{"formula": "ordered K0.5Na0.5CuS", "sg": "Cm, no. 8", "xc": "TASK", "calculated E_gap [eV]": 1.5}
{"formula": "manganese niobium oxide (MnNbO3)", "sg": "R-3c, no. 167", "case": "NSP calculation", "xc": "r2SCAN meta-GGA", "calculated E_gap [eV]": 0.0}
{"formula": "intermetallic Co2PdPtNi5", "sg": "P-1, no. 2", "case": "P-1 site ordering, fraction of unlike pairs = 100%", "xc": "HSE06 hybrid DFT", "calculated E_gap [eV]": 0.0}
{"formula": "Sc2GeS4", "sg": "C2/m, no. 12", "xc": "HSE06 hybrid DFT", "calculated E_gap [eV]": 1.2}
{"formula": "ilmenite NiTiO3", "sg": "R-3", "case": "at 4 GPa", "xc": "HLE17", "calculated E_gap [eV]": 1.9}
{"formula": "Ir2RhCo4Ni", "sg": "P4/mmm", "xc": "DFT (PBEsol)", "calculated E_gap [eV]": 0.0}
{"formula": "gold scandium sulfide (Au5ScS4)", "sg": "P-1, no. 2", "xc": "r2SCAN meta-GGA", "calculated E_gap [eV]": 0.3}
{"formula": "cobalt hafnium germanide (Co2HfGe2)", "sg": "I4/mmm, no. 139", "xc": "MS0", "calculated E_gap [eV]": 0.0}
{"formula": "ordered In0.625Ga0.375As", "sg": "Pmm2, no. 25", "case": "Pmm2 site ordering, fraction of unlike pairs = 38%", "xc": "optB88-vdW", "calculated E_gap [eV]": 0.0}
{"formula": "OF2", "sg": "Pnma, no. 62", "xc": "HSE06+D3(BJ)", "calculated E_gap [eV]": 5.3}
{"formula": "Lu2CCl2", "sg": "R-3m", "case": "+2% uniaxial strain along [1-100]", "xc": "HSE06+D3(BJ)", "calculated E_gap [eV]": 1.7}
{"formula": "tin sulfide (SnS)", "sg": "Imm2, no. 44", "case": "+2% [001] uniaxial strain", "xc": "optB88-vdW", "calculated E_gap [eV]": 0.0, "measured": "unstrained SnS (Pnma): band gap = 1.07 eV"}
{"formula": "lithium neptunium sulfide (Li3NpS4)", "sg": "Pmmm, no. 47", "xc": "PBEsol+SOC", "calculated E_gap [eV]": 0.0}
{"formula": "Al4N3As", "sg": "Cm, no. 8", "xc": "HSE06 hybrid DFT", "remark": "doubtful", "calculated E_gap [eV]": 0.3}
{"formula": "fluorite-type SiO2", "sg": "Fm-3m", "xc": "SCAN", "calculated E_gap [eV]": 2.6, "measured": "SiO2 (phase not stated): band gap = 9.0 eV (indirect)"}
{"formula": "intermetallic YFeGa5", "sg": "P4/mmm, no. 123", "xc": "HSE06 hybrid DFT", "calculated E_gap [eV]": 0.0}
{"formula": "ScBr2I", "sg": "C2/m, no. 12", "xc": "RS-DDH", "calculated E_gap [eV]": 4.3}
{"formula": "strontium copper oxide (SrCu2O4)", "sg": "I4_1/a, no. 88", "case": "+3.6% shear deformation between [110] and [001]", "xc": "DFT (PBEsol)", "calculated E_gap [eV]": 0.7}
{"formula": "Li5PTe", "sg": "P4/mmm, no. 123", "xc": "HSE06 hybrid DFT", "calculated E_gap [eV]": 1.8}
{"formula": "intermetallic Ti6RhPd", "sg": "Pm-3, no. 200", "xc": "HSE06 hybrid DFT", "calculated E_gap [eV]": 0.0}
{"formula": "molybdenum cobalt gallium carbide (MoCoGaC)", "sg": "P-3m1, no. 164", "xc": "AM05", "calculated E_gap [eV]": 0.0}
{"formula": "Nb4Ge2BC", "sg": "P312, no. 149", "xc": "OFR2", "calculated E_gap [eV]": 0.0}
{"formula": "C8H4N2Se2", "sg": "P21/c", "case": "on the lattice of C8H4N2S2", "xc": "DD-r2SCANH", "calculated E_gap [eV]": 4.6}
{"formula": "fluorite AmO2", "xc": "DFT (PBEsol)", "remark": "doubtful", "calculated E_gap [eV]": 0.0}
{"formula": "Ba2WAgO6", "sg": "C2/m", "xc": "DFT (PBEsol)", "calculated E_gap [eV]": 0.0}
{"formula": "iron arsenide (Fe3As)", "sg": "Pm-3n, no. 223", "xc": "DFT (PBEsol)", "calculated E_gap [eV]": 0.0}
{"formula": "ilmenite-type CaSnO3", "case": "+1.5% shear deformation between [1-100] and [11-20]", "xc": "M08-SO", "calculated E_gap [eV]": 7.4, "measured": "unstrained CaSnO3 (R-3): band gap = 4.4 eV (powder, optical absorption)"}
{"formula": "niobium tungsten boride (NbWB2)", "sg": "Amm2, no. 38", "xc": "M06-SX", "calculated E_gap [eV]": 0.0}
{"formula": "tungsten molybdenum tantalum selenide (WMo2TaSe8)", "sg": "P3m1, no. 156", "xc": "r2SCAN+D3(BJ)", "calculated E_gap [eV]": 0.0}
{"formula": "C16H10HgN4O2", "sg": "P-1, no. 2", "xc": "r2SCANh", "calculated E_gap [eV]": 2.7}
{"formula": "AsOF", "sg": "Cc, no. 9", "case": "pressurized to 4 GPa", "xc": "DD-RSH-CAM", "calculated E_gap [eV]": 7.1}
{"formula": "barium bismuth chloride (Ba2BiCl)", "sg": "R-3m, no. 166", "xc": "GW (G₀W₀@r2SCAN)", "calculated E_gap [eV]": 1.8}